Computed values

compound & symmetry & system & functional & remark & result & experiment \\
\hline
Mg2SiS4 & P-3m1 & - & DFT-PBEsol & - & bulk modulus 56 GPa & - \\
MnFe5Ga4 & P4/mmm & +2.25% shear strain between [100] and [001] & DFT-HSE06 & doubtful: it relaxed to a cell whose proportions differ from the given one's by over 8% & calculated energy gap 0.00 eV & - \\
rhombohedral KNbO3 & R3m & +2% biaxial strain in the (10-10) plane & DFT-PBEsol & - & average volume per atom 13.2 Å^3/atom & unstrained KNbO3 (P4mm): volume 12.98 Å³/atom (diffraction) \\
In9SnBi2 & P4/mmm & +1% biaxial strain in the (001) plane, other dimensions held & DFT (LDA) & - & calculated energy gap 0.00 eV & - \\
ordered HfSn0.5Si0.5O4 & P2/m & - & TPSS & doubtful: it includes the strain energy of another functional's geometry & enthalpy of formation -2.79 eV/atom & - \\
SrAuAl2Ge & I4mm & at 1 GPa & PET-MAD-S 1.6 (machine-learned potential) & - & average volume per atom 20.7 Å^3/atom & - \\
Pb3ZnSe2Te2 & Pmm2 & - & DFT-r2SCAN & - & GH 17.84 GPa; E_Hill 45.36 GPa; Hill-averaged Poisson ratio 0.271; longitudinal sound velocity vl (polycrystalline) 2.786 km/s; polycrystalline transverse sound velocity 1.560 km/s & - \\
LaPt & P63/mmc & - & DFT-r2SCAN & - & Debye characteristic temperature from elastic data 167.3 K & - \\